Simulation summary

Task: estimate the BEEF-vdW result for In2Ga3BAs6 in Pmm2 (remark: doubtful: it includes the strain energy of another functional's geometry).
Answer: formation energy -0.1 eV/atom

Task: estimate the PET-OMat-S (machine-learned potential) result for Mg3ZnIn2 in P4/mmm (remark: doubtful: it relaxed to a cell whose proportions differ from the given one's by over 8%).
Answer: bulk modulus 41 GPa

Q: What does PBEsol on HSE06 bands with spin–orbit coupling give for SrCaNH in No. 160?
A: The electron mobility at 300 K (mean over directions) is 71.47 cm²/(V s), the electron mobility at 300 K (in the basal plane) is 73.93 cm²/(V s) and the electron mobility at 300 K (along c) is 66.56 cm²/(V s).

Task: estimate the HSE06 result for V₂In in No. 139 (under biaxial strain of -3% in the (001) plane).
Answer: density of states within about 0.2 eV of the Fermi level 0.407 states/eV per atom, mean Fermi velocity 5.775 10⁵ m/s, energy relative to the unstrained cell 29.09 meV/atom and mean in-plane stress, positive in tension -10.23 GPa

Task: estimate the optB88-vdW result for MgCu₂SiS₂Te₂ in No. 5.
Answer: volume 24 Å³/atom

Q: What does PBEsol give for MgSnAsP in No. 24?
A: The formation energy is -0.3 eV/atom.

Task: estimate the r2SCAN result for FrKI₂ in No. 166.
Answer: lowest optical phonon at the zone centre (negative if imaginary) 45.50 cm⁻¹, mean electronic relative permittivity 2.737, long-wavelength refractive index (mean over directions) 1.655 and birefringence (extraordinary less ordinary index) 0.016

Q: What does PET-OMat-S+D3(BJ) (machine-learned potential) give for Sc2SbAsO6 in R3m (-1.6% biaxial strain in the (10-10) plane) (remark: without LO-TO splitting)?
A: The highest zone-center phonon frequency is 752 cm-1.

Task: estimate the r²SCAN+rVV10 result for hexagonal trinickel nitride (under biaxial strain of +1.2% in the (101̄0) plane).
Answer: density of states within about 0.2 eV of the Fermi level 0.566 states/eV per atom, energy relative to the unstrained cell 2.652 meV/atom and mean in-plane stress, positive in tension 3.608 GPa

Q: What does r2SCAN give for Zr₃BN in No. 148 (at the lattice parameters of Zr₃CN)?
A: The mean distance to the nearest neighbour is 2.264 Å and the mean distance from the B site to its 6 nearest neighbours is 2.354 Å.

Q: What does r2SCAN give for CdSnS₂ in No. 12 (under biaxial strain of -1.2% in the (001) plane) (remark: without LO-TO splitting)?
A: The highest zone-center phonon frequency is 250 cm-1.

Task: estimate the HSE06 result for Ta₃P₅ in No. 63 (under biaxial strain of +1.5% in the (010) plane).
Answer: density of states within about 0.4 eV of the Fermi level 0.421 states/eV per atom, energy relative to the unstrained cell 5.020 meV/atom and mean in-plane stress, positive in tension 2.828 GPa

Task: estimate the HSE06 result for NiIn2 in Fm-3m (-1% biaxial strain in the (001) plane).
Answer: density of states within about 0.2 eV of the Fermi level 0.344 states/eV per atom, mean Fermi velocity 12.53 10⁵ m/s, energy relative to the unstrained cell 2.458 meV/atom and mean in-plane stress, positive in tension -2.057 GPa

In experiments on NaAlSe2 (C2/c), the volume is 24.88 Å³/atom (diffraction).
Task: estimate the TM result for NaAlSe₂ in No. 140.
Answer: volume 22 Å³/atom

Task: estimate the MS-PBEl result for TeSe₂ in No. 65.
Answer: calculated band gap 0.0 eV

Q: What does HSE06 give for ScPd₄CuGa₂ in No. 123?
A: The formation energy is -0.8 eV/atom.